Calculated properties

Cd2HgSe2Te [Cm], neutral Te_Se defect (next to 3 Cd and 1 Hg), 36-atom supercell, elemental reference states | SevenNet-0 (machine-learned potential) | formation energy: 0.25 eV
ordered Na0.8Li0.2I [Immm], (100) slab, 8.9-Å-thick slab | DFT (PBEsol) | surface energy: 0.21 J/m2
Cu2GeS2Se [Imm2], Zn_Cu defect, 1 in every 10 substituted | DFT (r2SCAN) | density of states within about 0.4 eV of the Fermi level: 0.108 states/eV per atom
SiP [Pnnm] | DFT (PBEsol) | calculated band gap: 0.55 eV; vs measured: SiP (Cmc21): band gap = 1.71 eV